Calculated properties

Within optPBE-vdW, MgAgInTe3 [Cm] is found to have a lowest zone-center optical phonon frequency (negative if imaginary) of 27.14 cm⁻¹.
Measurements on unstrained AgInSe2 (I-42d) find a volume of 27.00 Å³/atom (diffraction). rhombohedral AgInSe2 [R-3m] (uniaxially strained by +1.5% along [1-100]) was studied in HSEsol, where its atomic volume equals 22.0 Å3/atom.